We ran r2SCAN meta-GGA on BaHgS2 (space group Pmc21) and found that its E_f is -1.39 eV per atom.
When CoBr2·2H2O (space group C2/m) is calculated with r2SCAN+rVV10, the E_f is -0.93 eV per atom.
We ran r2SCAN meta-GGA on h-MnScO3 and found that its theoretical density is 4.51 g/cm³, its energy relative to the most stable decomposition products is -28 meV per atom and its atomisation energy per atom is 6.15 eV per atom. Experiment gives MnScO3 (P63cm) a density of 4.48 g/cm³ (hexagonal, LuMnO3 type, X-ray).
When TiNbB4 (space group P6/mmm) is calculated with r2SCAN meta-GGA, the bulk modulus K is 278 GPa.
We ran GGA-PBEsol on Ca2BN2Cl (space group Pnma) and found that its E_f is -1.58 eV per atom.
When SiO2 (space group Cmcm) is calculated with GGA-PBE, the V/N is 9.5 Å^3/atom. Measurements on SiO2 (P3221) find a volume of 12.54 Å³/atom (diffraction).
We ran r2SCAN+rVV10 on cubic K3ScF6 (space group Fm-3m) and found that its net magnetic moment μ is 0.00 Bohr magnetons per atom.
We ran r2SCAN meta-GGA on ThZn2 (space group P6/mmm) and found that its V/N is 21.4 Å^3/atom. Experiment gives it a volume of 21.71 Å³/atom (diffraction).
When MnCl3 (space group C2/m) (double counting: following, kelvin: 600) is calculated with PBEsol+DMFT at 600 K with no U on the anions, paramagnetic, the gap in the paramagnetic DMFT spectral function is 0.7 eV, the maximum persistent local magnetic moment along one axis in the paramagnetic state (DMFT) is 4.0 μB and the maximum DMFT instantaneous local moment √⟨m_z²⟩ is 4.11 μB.
We ran PBE0 on Be2ScF7 (space group C2/c) and found that its net magnetic moment μ is 0.00 Bohr magnetons per atom.
We ran r2SCAN+rVV10 on KTi3Cl6 (space group R-3) (remark: the magnetic order is undecided) and found that its largest local moment is 1.51 μB and its saturation magnetization is 0.00 T.
We ran r2SCAN meta-GGA on SrMgMn2Ge2 (space group P4/nmm) and found that its net magnetic moment μ is 0.00 Bohr magnetons per atom.